Computed values

With SevenNet-l3i5 (machine-learned potential), we obtain for Pd$_{2}$BC$_{2}$ (space group #139) a cell volume per atom of 11.0 A^3/atom. With PBEsol, we obtain for Pb2SiGe3 (space group Cm) (+3.6% uniaxial strain along [001]) a density of states within about 0.2 eV of the Fermi energy of 0.118 states/eV per atom, an E$_{strained}$ − E$_{unstrained}$ of 5.414 meV per atom and a uniaxial stress σ (positive in tension) of 1.850 GPa. With SevenNet-l3i5 (machine-learned potential), we obtain for TiHfPb$_{2}$O$_{6}$ (space group #160) a cell volume per atom of 13.7 A^3/atom. Calculations on Ba2ZrTiO6 (space group P4/mmm) (+2% biaxial strain in the (110) plane, other dimensions held) with rigid-ion Morse (force field) yield an E$_{strained}$ − E$_{unstrained}$ of 13.35 meV per atom and an average in-plane stress (tensile positive) of 7.340 GPa. Calculations on TiN (titanium nitride) (space group #194) with PBEsol (remark: doubtful) yield a ΔH$_{f}$ of -1.87 eV per atom. Experimentally, TiN (fcc metal lattice, Fm-3m) has a formation enthalpy of -337.9 kJ/mol (298 K). Calculations on Sn$_{2}$TiZrSe$_{8}$ (space group #10) with PBE+D3(BJ) yield a density ρ of 5.771 g/cm^3, an average nearest-neighbor distance ⟨d$_{NN}$⟩ of 2.645 Å, a cell length a of 6.643 Å, a length of lattice vector b of 3.702 Å, a unit cell dimension c of 11.80 Å and an angle between the a and c axes of the conventional cell of 91.22 deg. Calculations on Ti$_{6}$SeS$_{5}$ (space group #187) ((0001)-plane biaxial strain: +0.75%) with PW91 yield a density of states within about 0.4 eV of the Fermi energy of 0.603 states/eV per atom. Calculations on ZrMoN2 (space group P4/mmm) with PBEsol yield a density ρ of 8.297 g/cm^3, an average nearest-neighbor distance ⟨d$_{NN}$⟩ of 2.205 Å, a cell length a of 3.118 Å, a unit cell dimension c of 4.430 Å and a ⟨d⟩ from the Mo site to its 6 NNs of 2.208 Å. With LDA, we obtain for Cu$_{2}$SeTe (space group #187) (-0.8% uniaxial deformation along [0001]) a lowest zone-center optical phonon frequency (negative if imaginary) of 95.54 cm^-1. Calculations on fluorite-type Ga$_{2}$Au with PET-OMat-S (machine-learned potential) yield a Hill-averaged shear modulus G$_{H}$ of 18.32 GPa, a modulus of elasticity (Hill average) of 51.14 GPa, an elastic constant C$_{11}$ of 95.48 GPa, an elastic constant C$_{12}$ of 75.13 GPa, an elastic constant C$_{44}$ of 27.14 GPa and a polycrystalline Poisson's ratio ν (Hill average) of 0.396. Calculations on HfMgK$_{2}$O$_{4}$ (space group #12) with PBE yield an electron effective mass of 0.81 m_e. Calculations on h-BN (space group P63/mmc) (-2% biaxial strain in the (0001) plane) with LDA yield a cell volume per atom of 8.2 A^3/atom. When unstrained BN (P63/mmc) is measured, the volume is 9.04 Å³/atom (diffraction). Calculations on demicheleite-(I) (bismuth sulfoiodide) (-3% uniaxial deformation along [100]) with LDA yield a cell volume per atom of 28.0 A^3/atom. Measurements on unstrained BiSI (Pnma) find a volume of 29.62 Å³/atom (diffraction). Calculations on cubic LaAlO3 (space group Pm-3m) (+1% biaxial strain in the (001) plane) with revPBE+D3(BJ) yield a cell volume per atom of 10.9 A^3/atom. In the lab, unstrained LaAlO3 (Pm-3m) shows a volume of 11.08 Å³/atom (diffraction). Calculations on Y6ScGaN8 (space group C2/m) (-0.5% uniaxial strain along [001]) with PBEsol yield a calculated minimum direct energy gap of 0.572 eV. With PBEsol, we obtain for Ag (silver) a density ρ of 10.78 g/cm^3, an average nearest-neighbor distance ⟨d$_{NN}$⟩ of 2.865 Å, a cell length a of 4.051 Å and a minimum Ag–neighbor distance d$_{min}$ of 2.865 Å. Measurements on it find a density of 10.5 g/cm³ (bulk) and a = 4.086 Å (298 K). Calculations on rhombohedral Ni2CuTeO6 (space group R3, #146) with MACE-MPA-0 (machine-learned potential) (remark: without LO-TO splitting) yield a top zone-centre optical mode of 621 cm^-1. Calculations on MgCu (space group #221) (strained +0.75% in shear between [001] and [110]) with PET-OMat-S (machine-learned potential) yield a lowest zone-center optical phonon frequency (negative if imaginary) of 231.8 cm^-1. With r²SCAN, we obtain for β1-AlCu$_{3}$ (space group #225) a density of states within about 0.2 eV of the Fermi energy of 0.254 states/eV per atom, an average Fermi velocity of 12.33 10⁵ m/s and an energy relative to the Pmmm phase of -30.94 meV per atom. With PBEsol, we obtain for Ru2FeSi (space group Fm-3m) a cell length a of 5.836 Å, a density ρ of 9.557 g/cm^3 and an average nearest-neighbor distance ⟨d$_{NN}$⟩ of 2.527 Å. With PBE+U, we obtain for FePb$_{2}$B$_{2}$O$_{6}$ (space group #14) a cell volume per atom of 13.8 A^3/atom. With HSE06@PBE, we obtain for a two-dimensional crystal of BiSb$_{5}$Te$_{9}$ (uniaxial strain of -2% in the sheet plane, transverse to the shortest primitive vector) a VBM depth below vacuum of 5.21 eV. With PBEsol, we obtain for calcite-type GaBO3 (space group R-3c) (-0.5% uniaxial strain along [1-100]) a mean lateral strain ε$_{lat}$ of 0.150 %. Calculations on γ-silicon nitride with PBE yield a Hill-averaged shear modulus G$_{H}$ of 247.8 GPa, a modulus of elasticity (Hill average) of 580.1 GPa, an elastic constant C$_{11}$ of 513.5 GPa, an elastic constant C$_{12}$ of 183.7 GPa and an elastic constant C$_{44}$ of 325.5 GPa. Experiment gives it a shear modulus of 148 GPa (γ, spinel, nanoindentation) and a Young's modulus of 583.8 GPa (cubic spinel (gamma), ceramic, Brillouin scattering).